Computed values

With SevenNet-l3i5 (machine-learned potential), we obtain for AlNiCoMn (P4mm) a bulk modulus K of 177 GPa. With GGA-PBE, we obtain for Si5C2Ge3 (I-4m2) ((001)-plane biaxial strain: +3%) a density of electronic states g(E) within roughly 0.2 eV on either side of the Fermi level of 0.085 states/eV per atom, a strain energy of 15.99 meV atom⁻¹ and an avg. in-plane stress (+ = tension) of 5.180 GPa. Calculations on TlGaSeTe (P63mc) with r2SCAN+D3(BJ) yield a formation energy per atom of -0.3 eV/atom. With GGA-PBEsol, we obtain for titanium dioxide (P3221) a volume of 20 Å3/atom. Experimentally, TiO2 (P42/mnm) has a volume of 10.38 Å³/atom (diffraction). With r2SCAN+D4, we obtain for InB3Sb4 (P-43m) a volume of 22 Å3/atom. Calculations on AgW (Cmmm) with GGA-PBE yield a lattice parameter along the a axis of 2.991 Å, a lattice parameter b of 4.506 Å, a cell length c of 4.993 Å, a volumetric mass density of 14.39 g/cm3 and a mean nearest-neighbour (NN) spacing of 2.704 Å. With PET-OMat-S (machine-learned potential), we obtain for ZrPbTe3 (P63/mmc) (remark: without LO-TO splitting) a maximum zone-center phonon frequency (no LO-TO splitting) of 226 1/cm. Calculations on SiGeN2O (P21) with GGA-PBEsol yield a conduction-band effective mass of 0.42 m0. Calculations on perovskite potassium nickel trifluoride ((001)-plane biaxial strain: -0.75%) with GGA-PBE (remark: not the ground state) yield a volume of 13 Å3/atom. Calculations on an isolated sheet of WNbS2Se2 (-0.8% in-plane biaxial strain) with PET-MAD-S 1.6 (machine-learned potential) yield a strain energy of 1.568 meV atom⁻¹ and an average in-plane stress σ_2D (+ tensile, − compressive) of -0.990 N/m. With HSE06@PBE, we obtain for 4H-zinc sulphide ((0001)-plane biaxial strain: -3%) a calculated direct band gap of 3.229 eV. When unstrained ZnS (4H, P63mc) is measured, the band gap is 3.85 eV. Calculations on β-cristobalite silica (Fd-3m) with WC yield a conduction-band effective mass of 0.60 m0. As measured, SiO2 (amorphous) has an electron mass of 0.5 m_e (film, tunnelling effective mass, thermally grown thin oxide, Fowler-Nordheim tunnelling). With PBE+D3(BJ), we obtain for Mo2S3Se (C2/m) ((100)-plane biaxial strain: -0.8%) a lattice parameter along the a axis of 25.21 Å, a lattice parameter b of 3.154 Å, a cell length c of 5.459 Å, a volumetric mass density of 5.742 g/cm3, a mean nearest-neighbour (NN) spacing of 2.414 Å and a minimum distance from S to its nearest neighbors of 2.391 Å. Calculations on Na2AgAsI6 (Fm-3m) (at 2 GPa) with WC yield a volume of 35 Å3/atom. With GGA-PBEsol, we obtain for an isolated sheet of SnHfSeSTe2 (remark: doubtful: differences from other cells or methods may come from unequal k-meshes, smearings or other settings) an average two-dimensional elastic modulus E_2D of 44.16 N/m. With rSCAN, we obtain for CuPt-ordered GaInAs2 a volume of 26 Å3/atom. With GGA-PBE, we obtain for Mg2Zn4SSe5 (P3m1) (+1.6% biaxial strain in the (0001) plane, other dimensions held) a calculated direct band gap of 1.415 eV. With GGA-PBEsol, we obtain for Sn3STe2 (I4/mmm) a volume of 29 Å3/atom. Calculations on HgMg3Se4 (Pm) (cell parameters taken from Cd3HgSe4) with GGA-PBE yield a calculated E_g of 1.2 eV. Calculations on AuPd2 (Immm) (+4.5% shear, axes [100] and [010]) with GGA-PBEsol yield a density of electronic states g(E) within roughly 0.2 eV on either side of the Fermi level of 1.317 states/eV per atom, a strain energy of 7.699 meV atom⁻¹ and a tangential stress of 3.586 GPa. Calculations on AlGa2InP4 (Amm2) ((100)-plane biaxial strain: -1%) with GGA-PBEsol yield a maximum first-shell bond length around aluminum of 2.401 Å and a strain along the (100) plane normal of 0.649 %. Calculations on an isolated sheet of Sc2Bi2SeTe5 with GGA-PBEsol (remark: doubtful) yield an ionization energy of 4.7 eV. With AM05, we obtain for Mg7Ti (P-6m2) (+1.5% biaxial strain in the (0001) plane, other dimensions held) a density of electronic states g(E) within roughly 0.2 eV on either side of the Fermi level of 0.678 states/eV per atom, a degree of spin polarisation around E_F of 8.00 % and a largest single-site spin moment (m_max) of 1.217 Bohr magnetons. With GGA-PBEsol, we obtain for calcite-type AlBO3 (R-3c) (-3% biaxial strain in the (0001) plane) (remark: without LO-TO splitting) a maximum zone-center phonon frequency (no LO-TO splitting) of 1316 1/cm.